DFT results

Within rMS-RPBEl, BaSrCdPBi [Cmc21] is found to have a calculated smallest direct gap of 0.208 eV.
the monoclinic In3 Sc1 Se6 Y2(010) surface [C2/m] (film thickness 6.0 Å) was studied in HISS, where its calculated smallest direct gap equals 1.365 eV.
tetragonal Hg1 Mg2 Se4 Zn1 [I-42m] was studied in HSE06, where its calculated smallest direct gap equals 2.159 eV.
A two-dimensional crystal of monoclinic Ga3 S1 Se1 Te1 [Cm] (2L) was studied in HISS+SOC, where its calculated smallest direct gap equals 2.171 eV and its hole mass (harmonic mean over directions) equals 0.234 m_e.
Within EV93, MgZn5O6 [C2/m] is found to have a calculated smallest direct gap of 1.542 eV.
Within HSE06, tetragonal Cu2 Hg1 S4 Si1 [I-42m] is found to have a calculated smallest direct gap of 1.635 eV.
Within LDA, the hexagonal Ag1 As2 Au1 Ba2(11-20) surface [P-6m2] (film thickness 9.1 Å) is found to have a calculated smallest direct gap of 0.389 eV.
the orthorhombic Ba1 N1 O1 Y1(110) surface [Pca21] (film thickness 10.9 Å) was studied in PBEsol, where its calculated smallest direct gap equals 1.211 eV.
the monoclinic ordered PdSe0.5S1.5(100) surface [P21] (film thickness 17.3 Å) was studied in rev-vdW-DF2 (remark: doubtful: the gap is so narrow that the bands may be crossed or inverted), where its calculated smallest direct gap equals 0.374 eV.
trigonal As1 O6 Pt1 Tl1 [P312] was studied in LDA (remark: doubtful: the gap is so narrow that the bands may be crossed or inverted), where its calculated smallest direct gap equals 0.503 eV.
A slab cut parallel to the (010) plane of strontium tungstate (SrWO4) (ca. 12 Å thick, in the ordered crystal's own setting, outermost O sites occupied by Se) was studied in PBEsol, where its calculated smallest direct gap equals 1.223 eV.
A sheet of SnGeSb4Te8 [Pm] (1 layer) was studied in SCAN+rVV10, where its calculated smallest direct gap equals 0.415 eV.
rhombohedral Br6 Cu2 Te1 [R-3] was studied in r2SCAN+rVV10, where its calculated smallest direct gap equals 1.602 eV.
Within rev-vdW-DF2, a slab cut parallel to the (10-10) plane of barium oxide (BaO) (t ≈ 8 Å, outermost Ba atoms replaced with Pb) is found to have a calculated smallest direct gap of 1.581 eV.
Within HSE06, the tetragonal Ag2 Au1 S4 V1(100) surface [I-42m] (film thickness 8.3 Å) is found to have a calculated smallest direct gap of 0.833 eV.
the scandium aluminate perovskite(100) surface (film thickness 7.8 Å) was studied in LDA, where its calculated smallest direct gap equals 3.179 eV.
The (110) surface of MgHgSe2 [I-42d] (8.5 Å film) was studied in r²SCAN, where its calculated smallest direct gap equals 1.896 eV.
Within HSE12s+SOC, monoclinic Al1 Ga1 S1 Se2 [Cc] is found to have a calculated smallest direct gap of 3.267 eV.
monoclinic Mg1 Te4 Y2 [C2/m] was studied in PBEsol, where its calculated smallest direct gap equals 0.862 eV.
Within HSE06, the (100) surface of La2STe2 [Cmc21] (9.0 Å film) is found to have a calculated smallest direct gap of 1.843 eV.
A two-dimensional crystal of rhombohedral Bi1 Sc1 Te3 [R3m] (2L) was studied in rVV10, where its calculated smallest direct gap equals 0.293 eV.
A sheet of Zr2Se3Te [Cc] (1 layer) was studied in HISS+SOC, where its calculated smallest direct gap equals 0.843 eV.
Within HSEsol, the (100) surface of Tl5Br4I [C2/m] (13.5 Å film) is found to have a calculated smallest direct gap of 3.141 eV.
The (11-20) surface of KTaO3 [R-3] (5.4 Å film) was studied in HISS, where its calculated smallest direct gap equals 6.598 eV. In experiments on bulk KTaO3 (Pm-3m), the smallest direct gap is 4.35 eV (single crystal, spectroscopic ellipsometry).